Simulation summary

1. intermetallic Co3Cu in P-6m2, under biaxial strain of +1.6% in the (0001) plane: PBEsol average volume per atom 10.8 A^3/atom
2. intermetallic Mo4Ir2PtAg in Pmm2, under biaxial strain of +0.75% in the (001) plane: r²SCAN lattice parameter a 2.774 Å, unit-cell edge length b 4.508 Å, lattice parameter c 9.777 Å, density ρ 14.55 g/cc, avg. NN distance rNN 2.757 Å, shortest bond length from Mo to its first coordination sphere 2.739 Å
3. C17H15NO4 in P1, under biaxial strain of -1% in the (001) plane: rVV10 average volume per atom 9.2 A^3/atom; vs measured: unstrained C17H15NO4 (P1): volume 10.02 Å³/atom (293 K, diffraction)
4. In4AsSb3 in Fmm2: HSE06 theoretical bandgap 0.22 eV
5. Mo3Se7TeV in P3m1: rev-vdW-DF2 magnetic moment 0.07 μB/atom
6. B4N3P in Amm2: PET-OMat-S (machine-learned potential) K0 264 GPa
7. intermetallic CoCuNi4Al8 in P2/m: MACE-MPA-0 (machine-learned potential) K0 141 GPa
8. intermetallic CoNiAl2 in Fm-3m: GAM electronic DOS in a window of about ±0.2 eV centered on the Fermi energy 0.536 states/eV per atom, electron spin polarization in an energy window around EF -22.17 %, shear modulus (VRH average) 97.51 GPa, Hill Young's modulus EH 240.7 GPa, second-order elastic constant C11 221.7 GPa, second-order elastic constant C12 115.6 GPa
9. anatase-type SnO2 in I41/amd, on the lattice of ZrO2: PBEsol theoretical lowest direct band-gap energy E_dir 1.437 eV; vs measured: unstrained SnO2 (P42/mnm): band gap 3.5 eV (approximate)
10. intermetallic Ir2ZnAl in Fm-3m: PBEsol theoretical bandgap 0.00 eV
11. Au2Al2S3Te in C2: SCAN me* 0.26 m_0
12. intermetallic Nb4FeIr3 in I4/mmm: HSE06 electronic DOS in a window of about ±0.2 eV centered on the Fermi energy 0.801 states/eV per atom